Simulation summary

1. intermetallic FeCo (space group Pm-3m), lattice parameters set to TiCo values: PW91 largest spin moment on one atom 2.915 μB; vs experiment: unstrained Fe0.5Co0.5 (B2, Pm-3m): ordered moment 3 μB (for Fe, ordered alloy, approximate value, polarised neutron diffraction)
2. NbReSSe3 (space group P3m1): PBE+D3(BJ) net moment 0.03 μB/atom
3. copper antimony disulphide (CuSbS2) (space group Pnma): GGA-PBEsol hole mass (harmonic mean over directions) 2.367 m_e
4. GaBN2 (space group P3m1): GGA-PBEsol elastic constant C13 108.3 GPa, elastic constant C33 688.3 GPa, elastic constant C44 127.2 GPa, Poisson's ratio (Hill average) 0.263, Vickers hardness (empirical estimate) 20.86 GPa, longitudinal speed of sound in a polycrystal 9.034 km/s
5. PdNi3Si4 (palladium nickel silicide) (space group Pm), +3.6% strain applied along the [001] axis: GFN1-xTB (tight binding) (remark: doubtful: it relaxed to a cell whose proportions differ from the given one's by over 8%) volume 14.5 Å³/atom
6. VMo2N3 (space group P-6m2), +2.4% biaxial strain in the (11-20) plane: PET-OMat-S (machine-learned potential) energy relative to the unstrained cell 25.17 meV/atom, mean in-plane stress, positive in tension 16.84 GPa
7. wurtzite cadmium monosulfide, under biaxial strain of +1% in the (10-10) plane: SevenNet-l3i5+D3(BJ) (machine-learned potential) (remark: without LO-TO splitting) top optical phonon 283 cm-1; vs experiment: CdS (F-43m): highest zone-centre phonon 246 cm⁻¹ (film, 4.1 nm, 100 K, in situ resonant Raman)
8. W2NbC3 (tungsten niobium carbide) (space group P-3m1): r²SCAN (remark: doubtful: it includes the strain energy of another functional's geometry) energy of formation -0.09 eV/atom